Compound; Space group; Functional; Volume [Å³/atom]; experiment
Zr3N4; No. 63; r2SCAN; 12.3; Zr3N4 (I-43d): volume 10.94 Å³/atom (diffraction)
CaCu2Sc2O6; No. 139; r2SCAN+U; 11.2; -
tetragonal BiOCl; No. 129; HSE06+D3; 18.0; volume 18.59 Å³/atom (diffraction)
B2 MnZn; No. 221; r2SCAN; 14.1; volume 14.47 Å³/atom (diffraction)
Ti3Al; P63/mmc; r2SCAN; 16.6; volume 16.72 Å³/atom (300 K, diffraction)
Zr3Ag4Zn2; No. 66; r2SCAN+rVV10; 17.6; -
Bi2Sn2Te5; P-3m1; r2SCAN+rVV10; 33.5; -
rhombohedral perovskite LaGaO3; -; r2SCANh; 11.7; volume 11.91 Å³/atom (diffraction)